Simulation summary

1. geikielite (TiMgO3) [R-3], Ca_Mg center, 1 in 14: HSE06 theoretical widest gap near the Fermi level 5.336 eV, theoretical gap between filled and empty levels 5.336 eV [experiment: undoped TiMgO3 (R-3): band gap = 3.7 eV (298 K)]
2. hexagonal GeSi5 [P63mc], neutral v_Si center (site 3 of 5), 48-atom cell: HSE12s (remark: doubtful: the cell, or its vacuum, may be too small for this result) theoretical widest gap near the Fermi level 0.735 eV, theoretical gap between filled and empty levels 0.735 eV
3. monoclinic AlPSe3 [C2/m], Si_P center, 1 in 6: HSE06+D3(BJ) theoretical widest gap near the Fermi level 0.847 eV, theoretical gap between filled and empty levels 0.000 eV
4. tetragonal AlCuI4 [I-4]: PBEsol theoretical widest gap near the Fermi level 2.529 eV, theoretical gap between filled and empty levels 2.529 eV
5. tetragonal Zn2CdMg2O5 [I-4m2]: HISS theoretical widest gap near the Fermi level 3.557 eV, theoretical gap between filled and empty levels 3.557 eV
6. scheelite-type WBaO4 [I41/a]: HSE06 theoretical widest gap near the Fermi level 6.275 eV, theoretical gap between filled and empty levels 6.275 eV
7. rhombohedral GaS [R-3m]: B3LYP theoretical widest gap near the Fermi level 2.871 eV, theoretical gap between filled and empty levels 2.871 eV [experiment: GaS (3-layer polytype, R-3m): band gap = 2.55 eV (film, room-temperature photoluminescence)]
8. orthorhombic KP [P212121]: PBEsol theoretical widest gap near the Fermi level 1.055 eV, theoretical gap between filled and empty levels 1.055 eV
9. cubic CoBaKH6 [F-43m]: WC theoretical widest gap near the Fermi level 1.768 eV, theoretical gap between filled and empty levels 1.768 eV
10. hexagonal Ca3SiO5 [P63mc]: HSE06 theoretical widest gap near the Fermi level 4.454 eV, theoretical gap between filled and empty levels 4.454 eV
11. monoclinic SnZnGe2O7 [C2]: r2SCAN+D3(BJ)-ATM theoretical widest gap near the Fermi level 2.958 eV, theoretical gap between filled and empty levels 2.958 eV
12. SnGeSSe3 [C2/m], neutral Se-on-Sn antisite, 24-atom cell: HISS theoretical widest gap near the Fermi level 0.810 eV, theoretical gap between filled and empty levels 0.810 eV
13. monoclinic Al2Ga2AsSb3 [Pm], Ge_Ga center (site 4 of 4), 1 in 8: r²SCAN theoretical widest gap near the Fermi level 0.352 eV, theoretical gap between filled and empty levels 0.000 eV
14. monoclinic Bi3SbSTe5 [Cm], neutral v_Te center (site 3 of 5), 30-atom cell: HSE06+D3(BJ) theoretical widest gap near the Fermi level 0.364 eV, theoretical gap between filled and empty levels 0.307 eV
15. triclinic W2CuCaO8 [P-1]: r2SCANh (remark: doubtful) theoretical widest gap near the Fermi level 2.405 eV
16. Cd2Zn5S5Se2 [R3m], neutral O interstitial, 42-atom cell: HSE06 theoretical widest gap near the Fermi level 2.377 eV, theoretical gap between filled and empty levels 2.377 eV
17. trigonal Sn2Hf2S3Se5 [P3m1]: HSE06 theoretical widest gap near the Fermi level 1.232 eV, theoretical gap between filled and empty levels 1.232 eV
18. triclinic SnLi2I4 [P-1], neutral Li_i center, 35-atom cell: r²SCAN theoretical widest gap near the Fermi level 1.745 eV, theoretical gap between filled and empty levels 0.000 eV
19. orthorhombic Zn3CdS3Se [Amm2], Sb_S center (next to 4 Zn), 1 in 12: PBEsol theoretical widest gap near the Fermi level 0.655 eV, theoretical gap between filled and empty levels 0.000 eV
20. tetragonal scheelite VBiO4, As_V center, 1 in 4: RS-DDH theoretical widest gap near the Fermi level 3.392 eV, theoretical gap between filled and empty levels 3.392 eV
21. CuAu-ordered InCuS2, Fe_In center, 1 in 8: r²SCAN theoretical widest gap near the Fermi level 0.281 eV, theoretical gap between filled and empty levels 0.281 eV [experiment: undoped InCuS2 (chalcopyrite, I-42d): band gap = 1.55 eV (single crystal, optical absorption)]
22. MgCu2SiS3Se [Cm], Te substituting for S (site 2 of 2), 1 in 12: PBEsol theoretical widest gap near the Fermi level 1.250 eV, theoretical gap between filled and empty levels 1.250 eV
23. triclinic Si35C33O2 [P1], middle pair: HSE06 (remark: doubtful: the cells may differ in a second way, such as a distortion that only some of them made, so their differences needn't come from the stated change) theoretical widest gap near the Fermi level 1.142 eV, theoretical gap between filled and empty levels 0.495 eV
24. In2GaP3 [Pmm2]: HSE06 theoretical widest gap near the Fermi level 1.735 eV, theoretical gap between filled and empty levels 1.735 eV